DFT results

| crystal | space group | system | theory | remark | result | measured |
|---|---|---|---|---|---|---|
| MgGaAlO4 | R3m | - | r2SCAN | - | E_f -2.8 eV/atom | - |
| Cu7Ge | #225 | - | GFN1-xTB (tight binding) | - | polycrystalline longitudinal sound velocity 3.546 km s⁻¹; isotropic aggregate VS 1.369 km s⁻¹; θD from elastic constants 190.6 K | - |
| CaAl2As2 | #166 | - | RPA@r²SCAN | - | E_f -0.8 eV/atom | - |
| Ti3VAl2N2 | #156 | - | HSE06 | - | D(E) averaged from about 0.2 eV below to about 0.2 eV above EF 0.389 states/eV per atom | - |
| Pb2BO3Br | #150 | - | optB88-vdW | - | conduction-band effective mass 1.02 m_0 | - |
| Ru2N | #194 | - | r²SCAN+rVV10 | - | volume 11 Å³ per atom | - |
| ordered Ba0.5Ca0.5CuAs0.5P0.5 | #12 | - | r2SCAN | - | D(E) averaged from about 0.4 eV below to about 0.4 eV above EF 0.146 states/eV per atom | - |
| ZnGa2SnN4 | #82 | - | PET-OMAD-S (machine-learned potential) | - | E_f -0.3 eV/atom | - |
| RaMgPH | P3m1 | - | HSEsol | - | calculated direct band gap 3.026 eV | - |
| LaNiPdAs2 | #119 | +0.5% biaxial strain in the (110) plane | PBEsol+DMFT | - | maximum dynamically screened moment of a d shell in the paramagnetic state 0.062 μ_B; largest unscreened (instantaneous) d-shell local moment 0.972 μ_B; QP mass enhancement 1.184 | - |
| RuO2 | Pa-3 | - | SCAN | - | calculated band gap 0.0 eV | RuO2 (phase not stated): band gap = 0 eV (metallic, no gap) |
| Rh4Fe | #87 | - | HSE06 | not the ground state | calculated band gap 0.0 eV | - |
| Ca5MgSSe5 | #8 | - | r2SCAN | - | volume 25 Å³ per atom | - |
| HfAu | #51 | - | r²SCAN+SOC | - | E_f -0.5 eV/atom | - |
| FeIn3 | P42/mnm | - | MACE-MPA-0 (machine-learned potential) | without LO-TO splitting | highest-frequency Γ mode without LO–TO splitting 205 cm^-1 | - |
| Ti3CuAl2 | #10 | - | PET-OMat-S (machine-learned potential) | - | polycrystalline shear modulus in the Voigt-Reuss-Hill approximation 50.14 GPa; E_VRH 131.0 GPa; isotropic Poisson ratio (VRH) 0.306; polycrystalline longitudinal sound velocity 6.217 km s⁻¹; isotropic aggregate VS 3.287 km s⁻¹; θD from elastic constants 438.1 K | - |
| TiRuAl2 | #119 | - | PBEsol+DMFT | - | maximum dynamically screened moment of a d shell in the paramagnetic state 0.051 μ_B; largest unscreened (instantaneous) d-shell local moment 1.615 μ_B | - |
| YZr2Al6 | #191 | - | LDA | - | D(E) averaged from about 0.2 eV below to about 0.2 eV above EF 0.340 states/eV per atom | - |
| Na2TlInF6 | #146 | +3% shear strain between [0001] and [11-20] | CAM-B3LYP | - | calculated band gap 8.1 eV | - |
| GeInSbSe | P3m1 | on the lattice of GeGaSbSe | r²SCAN+D3(BJ) | without LO-TO splitting | highest-frequency Γ mode without LO–TO splitting 276 cm^-1 | - |
| Ca2IrNiO6 | I4/m | - | SevenNet-0 (machine-learned potential) | - | lowest optical phonon frequency at Γ (imaginary shown as negative) -131.2 cm^-1 | - |
| potassium hydride (KH) | #194 | - | HSE06+BSE | - | binding energy of the lowest zero-momentum exciton 1.315 eV; lowest optically allowed excitonic transition energy 3.364 eV; refractive index at 589 nm including excitonic effects 2.014 | KH (Fm-3m): refractive index = 1.453 (at 589 nm, 298 K) |
| magnesium sulphide (MgS) | #160 | - | HSE06 | - | volume 23 Å³ per atom | MgS (Fm-3m): volume = 17.61 Å³/atom (diffraction) |
| Lu2RhNi3 | R-3m | - | PBEsol | - | E_f -0.6 eV/atom | - |
| ordered Ga0.5Al0.5P0.25As0.75 | #160 | - | PBEsol | - | E_f -0.4 eV/atom | - |
| Hf2NbSe2Te4 | P3m1 | +0.5% uniaxial strain along [11-20] | HSE12s | - | calculated band gap 0.0 eV | - |
| YScAl2N4 | #10 | +2.4% biaxial strain in the (001) plane | PBEsol | - | volume 11 Å³ per atom | - |
| SrMg2N2 | P-3m1 | -1.5% uniaxial strain along [1-100] | r2SCAN | - | volume 14 Å³ per atom | - |
| ordered CsK0.5Rb0.5Se0.75S0.25 | #42 | - | r2SCAN | - | volume 45 Å³ per atom | - |
| MgPdAu6 | I4/mmm | - | HSE06 | - | calculated band gap 0.0 eV | - |
| Ba2LaTaO6 | #148 | - | DD-RSH-CAM | - | calculated band gap 6.3 eV | - |
| HfSi2Ge3N8 | #12 | - | r2SCAN | - | mh* (harmonic average over directions) 0.502 m_0; excess enthalpy over a mechanical mixture of R-3m Si3Ge3N8 and R-3m Hf3Ge3N8 115.6 meV/atom | - |